* YGaAl2O6 (R3): SevenNet-0 (machine-learned potential) heat of formation -2.80 eV per atom
* rhombohedral AlW (R-3m): EAM (force field) (remark: doubtful: it relaxed to a cell whose proportions differ from the given one's by over 8%) cell volume per atom 17.4 Å³ per atom
* brownmillerite Sr2In2O5 (Ima2), -1% uniaxial strain along [001]: PBE strain energy 0.658 meV per atom, uniaxial tensile stress (negative in compression) -1.221 GPa
* orthorhombic GeSbScTe4 (F222): SevenNet-0 (machine-learned potential) cell volume per atom 31.1 Å³ per atom
* orthorhombic Al2EuIn2 (Imm2): PET-OMat-S (machine-learned potential) cell volume per atom 25.0 Å³ per atom
* tetragonal O4TiZr (I-4m2), -3% (001) biaxial strain: PBE (remark: without LO-TO splitting) highest-frequency Γ mode without LO–TO splitting 699 1/cm; vs experimental value: unstrained O4TiZr (alloy, Pbcn): highest zone-centre phonon 799 cm⁻¹ (Raman spectroscopy)
* α-CsI3Sn (Pm-3m), uniaxial [001] strain of -0.8%: HSE06 calculated energy band gap 0.75 eV
* Ti (P6/mmm), at 8 GPa: PBE (remark: doubtful: the average over energy may be far from the value at the Fermi level itself, and can even change the other way) near-Fermi-level density of states (DOS, window half-width ≈ 0.2 eV) 0.941 states/eV per atom